Simulation summary

compound  symmetry  case  method  remark  result  expt.
InCuAgIr  Pmmm  -  LAK  doubtful: it includes the strain energy of another functional's geometry  E_f 0.1 eV atom⁻¹  -
Ti2WZrC4  R-3m  (0001) plane strained biaxially by +3%  WC  -  DOS near E_F (about ±0.2 eV) 0.331 states/eV per atom  -
ordered Zr0.75Hf0.25O2  Pmm2  uniaxial strain ε = +3% along [001]  DFT (PBEsol)  -  mean atomic volume 11 Å³ per atom  -
Pb2SeTe  P4mm  +1% uniaxial strain along [001], other dimensions held  HSE06@PBE  -  calculated bandgap 0.8 eV  unstrained PbSe0.5Te0.5 (alloy, Fm-3m): band gap 0.3 eV (300 K, optical gap)